We ran r²SCAN on Ag4Hf3S8 in P4332 and found that its cell volume per atom is 21.3 Å^3/atom.
When CuSi2N3 in Cmc21 is calculated with HSE06, the cell volume per atom is 9.9 Å^3/atom.
When K2AgInSb2 in Ibam is calculated with r²SCAN+rVV10, the cell volume per atom is 31.0 Å^3/atom.
We ran r²SCAN on KFeS2 in C2/c and found that its cell volume per atom is 24.5 Å^3/atom.
When NaZnSb in Pnma is calculated with r²SCAN, the cell volume per atom is 23.4 Å^3/atom. In experiments on NaZnSb (P4/nmm), the volume is 24.61 Å³/atom (diffraction).
When Cu5Al9TiS20 in Cm is calculated with r²SCAN, the cell volume per atom is 17.4 Å^3/atom.
When Al7Ge2Si5Se6 in P3m1 is calculated with PBEsol, the cell volume per atom is 23.8 Å^3/atom.
We ran r²SCAN on GaSiCN in Pmm2 and found that its cell volume per atom is 10.7 Å^3/atom.